Calculated properties

layered hexagonal AlN [P6_3/mmc], +0.75% (10-10) biaxial strain
functional: GGA-PBE
remark: without LO-TO splitting
ω_max(Γ): 675 cm^-1
experiment: AlN (F-43m): highest zone-centre phonon = 646 cm⁻¹ (film, infrared spectroscopic ellipsometry)

MoReTe4, sheet, +0.8% uniaxial strain along a shortest lattice vector
functional: LDA
DOS near E_F (about ±0.2 eV): 0.354 states/eV per atom

cubic Pt3Ag [Pm-3m], with the lattice vectors of Pt3Zn
functional: r²SCAN
average electron speed at the Fermi level: 4.694 10⁵ m/s

Cd3HgSTe3 [Imm2]
functional: LDA
cell volume per atom: 30.4 Å3/atom

tetragonal Sr2TiVO6 [P4/mmm]
functional: GGA-PBE
cell volume per atom: 11.9 Å3/atom

GeSi11 [P-4m2], +3.6% biaxial strain in the (001) plane, other dimensions held
functional: HSEsol
calculated direct gap E_g,dir: 0.906 eV

LiLaCdP2 [Pmmm], at 2.5 GPa
functional: GGA-PBEsol
cell volume per atom: 18.5 Å3/atom

hexagonal V3GeS4O [P-6m2]
functional: CHGNet 0.3.0 (machine-learned potential)
G_Hill: 33.12 GPa
Young's modulus (Voigt–Reuss–Hill average): 87.86 GPa
elastic constant C11: 92.68 GPa
elastic constant C12: 58.62 GPa
elastic constant C13: 70.46 GPa
elastic constant C33: 254.7 GPa

monoclinic ZrSiO4 [P2]
functional: SevenNet-l3i5+D3(BJ) (machine-learned potential)
ΔE_f: -2.94 eV atom⁻¹
experiment: ZrSiO4 (zircon, I41/amd): formation enthalpy = -2033.4 kJ/mol, or -3.5125 eV/atom

trigonal Ga3P2Sb [P3m1]
functional: LDA
G_Hill: 42.07 GPa
Young's modulus (Voigt–Reuss–Hill average): 106.0 GPa
elastic constant C11: 132.7 GPa
elastic constant C12: 49.49 GPa
elastic constant C13: 35.85 GPa
elastic constant C33: 153.7 GPa

trigonal ordered Hf0.5Ti0.5Se2 [P-3m1], +2% uniaxial deformation along [11-20]
functional: r2SCAN+D3(BJ)
cell volume per atom: 23.8 Å3/atom

orthorhombic YSc2N3 [Immm], at 8 GPa
functional: r²SCAN
remark: without LO-TO splitting
ω_max(Γ): 582 cm^-1